Computed values

When InAlO₃ (R32, No. 155) ((0001) in-plane biaxial strain of -1.5%) is calculated with PET-MAD-S 1.6 (machine-learned potential), the cell volume per atom is 10.3 A^3/atom. When ordered Ba₀.₅Sr₀.₅TiO₃ (Fm3̄m, No. 225) ((110) in-plane biaxial strain of +1.5%) is calculated with PET-OMat-S+D3(BJ) (machine-learned potential), the cell volume per atom is 12.7 A^3/atom. When beta-SnS (Cmcm) is calculated with rev-vdW-DF2, the cell volume per atom is 24.1 A^3/atom. Experiment gives SnS (Pnma) a volume of 24.54 Å³/atom (diffraction). We ran DFT (PBE) on Ag₂CdTl (Pmm2, No. 25) and found that its cell volume per atom is 21.4 A^3/atom. When CuIn₂Se₃Br (P1, No. 1) (+2% uniaxial deformation along [100]) is calculated with DFT (PBE), the cell volume per atom is 29.7 A^3/atom. We ran PET-MAD-S 1.6 (machine-learned potential) on ordered Mg₀.₂₅Cd₀.₂₅Zn₀.₅S (Pm, No. 6) ((001) in-plane biaxial strain of +3%) and found that its cell volume per atom is 22.4 A^3/atom. When TlBiTeSe (C2/m) is calculated with AM05, the cell volume per atom is 32.2 A^3/atom. We ran DFT (PBEsol) on Zr₆CN₅ (P2/m, No. 10) (+1.2% uniaxial deformation along [100]) and found that its cell volume per atom is 12.0 A^3/atom.